Calculated properties

MnFe<sub>3</sub> in Pmma, #51 / MEAM (force field) / polycrystalline transverse sound velocity: 3.164 km s⁻¹ / Debye temperature from elastic wave velocities: 461.0 K
BaAg<sub>2</sub>SiS<sub>3</sub>Se in P2<sub>1</sub>, #4 / MACE-MPA-0 (machine-learned potential) / polycrystalline transverse sound velocity: 1.734 km s⁻¹ / Debye temperature from elastic wave velocities: 198.7 K
TaCu in Cmme, #67, at the lattice parameters of TaAu / r²SCAN / polycrystalline transverse sound velocity: 1.199 km s⁻¹ / Debye temperature from elastic wave velocities: 154.0 K
Y<sub>3</sub>Co<sub>7</sub>Pd<sub>2</sub> in R-3m, #166 / PBEsol / polycrystalline transverse sound velocity: 2.269 km s⁻¹ / Debye temperature from elastic wave velocities: 310.6 K
TaCoSi in F-43m, #216 / WC / polycrystalline transverse sound velocity: 3.499 km s⁻¹ / Debye temperature from elastic wave velocities: 476.2 K
ordered Sr<sub>0.5</sub>Ca<sub>0.5</sub>Se<sub>2</sub> in P4/nbm, #125 / PBEsol / polycrystalline transverse sound velocity: 2.434 km s⁻¹ / Debye temperature from elastic wave velocities: 274.8 K
SrO<sub>6</sub>Br<sub>2</sub> in C2/c, #15 / r²SCAN / polycrystalline transverse sound velocity: 2.216 km s⁻¹ / Debye temperature from elastic wave velocities: 288.0 K
lonsdaleite (C) in P63/mmc / PBEsol / polycrystalline transverse sound velocity: 12.27 km s⁻¹ / Debye temperature from elastic wave velocities: 2240 K [expt.: C (Fd-3m): transverse speed of sound = 12.35 km/s (295 K, Voigt-Reuss-Hill average of measured elastic constants); C (diamond, Fd-3m): Debye temperature = 1860 K]
WRhNi<sub>2</sub> in P4/mmm, #123, at the lattice parameters of TaRhNi<sub>2</sub> / HSE06 / polycrystalline transverse sound velocity: 2.294 km s⁻¹ / Debye temperature from elastic wave velocities: 328.9 K
BeCuGaSe<sub>3</sub> in Cm, #8, Cm-ordered, unlike-pair fraction 57% / PET-OMat-S+D3(BJ) (machine-learned potential) / polycrystalline transverse sound velocity: 2.490 km s⁻¹ / Debye temperature from elastic wave velocities: 305.2 K
CoNi<sub>12</sub>Au<sub>3</sub> in P4/mmm, #123 / PBEsol / polycrystalline transverse sound velocity: 2.721 km s⁻¹ / Debye temperature from elastic wave velocities: 400.1 K
Ba<sub>2</sub>PdNiSb<sub>2</sub> in P-6m2, #187 / PBEsol / polycrystalline transverse sound velocity: 1.789 km s⁻¹ / Debye temperature from elastic wave velocities: 196.5 K